Simulation summary

| Compound | Space group | Case | Functional | Computed E<sub>gap</sub> [eV] | expt. |
|---|---|---|---|---|---|
| Ge<sub>2</sub>Si<sub>2</sub>Ti<sub>3</sub>V | Pm, no. 6 | - | revPBE | 0.00 | - |
| SnGeSi4N8 | Pm | +2.4% biaxial strain in the (001) plane | PBE | 2.38 | - |
| HfPd<sub>5</sub> | F-43m, no. 216 | - | optB88-vdW | 0.00 | - |
| Ge2PBr | - | sheet, -1.2% biaxial strain in its plane | HSE06 | 1.68 | - |
| CdSe<sub>2</sub>Zn | Pmn2<sub>1</sub>, no. 31 | at the lattice parameters of CdZnS<sub>2</sub> | HSE06@PBE | 2.03 | unstrained CdSe2Zn (alloy, F-43m): band gap = 2.1 eV (experimental value quoted from Adachi's 2009 compilation) |
| SnTe<sub>8</sub>Ti<sub>3</sub> | P-4, no. 81 | - | LDA | 0.00 | - |
| ZrAsBr | - | sheet, +2.4% uniaxial strain in its plane, at right angles to a shortest lattice vector | PW91 | 1.65 | - |
| Ca<sub>2</sub>CuGaSe<sub>4</sub> | I-42m, no. 121 | - | PBE | 0.80 | - |
| Ta2O5 | Pmmn | - | HSE06@PBE | 4.05 | Ta2O5 (Amm2): band gap = 4.0 eV (powder, diffuse reflectance) |
| rutile HfO2 | P42/mnm | - | PBEsol | 3.96 | HfO2 (phase not stated): band gap = 5.9 eV |
| NbO<sub>4</sub>Ti | Cmmm, no. 65 | +3% [001]/[010] shear strain | LDA | 0.00 | - |
| Bi3InS3Se3 | R3m | +2% biaxial strain in the (001) plane, other dimensions held | PBE+D3(BJ) | 0.41 | - |
| Cl<sub>3</sub>CsCu<sub>2</sub> | Cmcm, no. 63 | - | HSE06 | 3.79 | Cl3CsCu2 (Cmcm): optical gap = 4.33 eV (film, 90 K, optical absorption) |
| HgZnSeTe | R3m | +2% uniaxial strain along [11-20] | PBEsol | 0.00 | - |
| MnP-type GeNi | - | (001)-plane biaxial strain: +3%, cell clamped out of plane | RPBE+SOC | 0.00 | - |
| zinc blende CHf | F-43m, no. 216 | - | PBEsol | 0.21 | - |